compound & symmetry & case & theory & net moment [μB per atom] & experiment \\
\hline
ordered MnHg$_{0.5}$Cd$_{0.5}$ & Fm$\bar{3}$m, No. 225 & - & AM05 & 0.00 & - \\
chromium antimonide (CrSb$_2$) & Fdd2, No. 43 & -1.5% isotropic strain within the (010) plane & DFT-r2SCAN & 0.00 & unstrained CrSb2 (I4/mcm): saturation moment per atom = 0.4 μB (saturation moment) \\